We ran PET-MAD-S 1.6+D3(BJ) (machine-learned potential) on Hg4Zn4S3Te5 [P3m1] and found that its bulk modulus is 51 GPa. We ran DFT (PBE) on BaCaS2 [R-3m] and found that its computed direct band gap is 2.520 eV. When In2Hg3S6 [P3m1] (+1% uniaxial strain along [11-20]) is calculated with rev-vdW-DF2, the energy difference ΔE with respect to the unstrained lattice is 0.226 meV per atom and the uniaxial stress (tension positive) is 0.274 GPa. When Zn4CdSSe4 [R3m] is calculated with DFT (PBE), the frequency of the lowest Γ-point optical mode (negative values denote imaginary frequencies) is 30.04 cm^-1. When Mo3TaN4 [P2/m] is calculated with r2SCAN meta-GGA, the average of the 6 shortest interatomic distances from the Ta site is 2.189 Å. When zinc-blende SiGe is calculated with GW (G0W0 from PBE), the computed direct band gap is 2.840 eV. When NaO [P-62m] (-0.8% biaxial strain in the (11-20) plane) is calculated with MACE-MPA-0 (machine-learned potential), the atomic volume is 13.2 Å³/atom. As measured, unstrained NaO (P-62m) has a volume of 12.48 Å³/atom (diffraction). We ran MACE-MPA-0+D3(BJ) (machine-learned potential) on Zn2MgO3 [P3m1] (P3m1 order with 33% unlike pairs) and found that its atomic volume is 12.0 Å³/atom. When B2 ScRu [Pm-3m] (-1.2% uniaxial strain along [001]) is calculated with DFT (PBE) (remark: without LO-TO splitting), the maximum zone-center phonon frequency (no LO-TO splitting) is 211 cm^-1. We ran DFT-LDA on Ge2SbAlTe5 [P3m1] and found that its atomic volume is 26.8 Å³/atom. When defect chalcopyrite Ga2ZnS4 [I-4] is calculated with r2SCAN+D3(BJ), the heat of formation is -0.95 eV/atom. When Nb2SSe2Te [P3m1] is calculated with PBE+D3(BJ), the density ρ is 6.469 g/cm3, the average nearest-neighbor distance ⟨d_NN⟩ is 2.581 Å, the cell parameter a is 3.429 Å, the lattice constant c is 12.69 Å and the average of the 6 shortest interatomic distances from the Nb site is 2.611 Å. We ran PBEsol+SOC on CdMg3 [Pm-3m] (+1.6% uniaxial strain along [001]) and found that its density of states within about 0.2 eV of the Fermi energy is 0.415 states/eV per atom and its mean Fermi velocity ⟨v_F⟩ is 10.28 10⁵ m/s. We ran PET-MAD-S 1.6 (machine-learned potential) on CdTiPAs [R3m] (+2% biaxial strain in the (0001) plane) and found that its atomic volume is 25.0 Å³/atom. We ran DFT (PBEsol) on a sheet of HfSSe (+0.8% uniaxial strain along a shortest lattice vector) and found that its average nearest-neighbor distance ⟨d_NN⟩ is 2.567 Å, its vertical height h between the lowest and highest atoms is 2.999 Å, its distance from hafnium to the closest atom in its first coordination shell is 2.522 Å, its longest center-to-vertex distance in the Hf coordination polyhedron is 2.663 Å and its transverse in-plane strain ε_trans is -0.160 %. When HfTiN2 [P4/mmm] (-0.8% uniaxial strain along [110]) is calculated with DFT (PBE), the atomic volume is 10.6 Å³/atom. We ran DFT (PBE) on NiPdSi2 [P21/m] and found that its average Si-site bond length (first coordination sphere) is 2.469 Å. When diamond cubic Si [Fd-3m] is calculated with vdW-DF2, the bulk modulus is 74 GPa. In experiments on Si (Fd-3m), the bulk modulus is 98 GPa (cubic diamond, 298 K). We ran PET-OMat-S (machine-learned potential) on GeSiS4 [I-4] (+3% uniaxial strain along [001]) and found that its energy difference ΔE with respect to the unstrained lattice is 1.267 meV per atom and its uniaxial stress (tension positive) is 0.554 GPa. We ran HSE06 hybrid DFT on HfZrS2TeSe [Pm] (-2.4% biaxial strain in the (001) plane) and found that its computed electronic band gap is 0.00 eV. We ran HSEsol on FeMgPbH6 [F-43m] (at 4 GPa) and found that its computed electronic band gap is 2.24 eV. When CsCl-type RbI is calculated with SevenNet-l3i5 (machine-learned potential), the atomic volume is 45.0 Å³/atom. When RbI (Fm-3m) is measured, the volume is 49.21 Å³/atom (diffraction). We ran rev-vdW-DF2 on Ge2SSe3 [P3m1] and found that its atomic volume is 22.6 Å³/atom. When CoCu [P-6m2] is calculated with DFT (PBEsol), the atomic volume is 10.9 Å³/atom.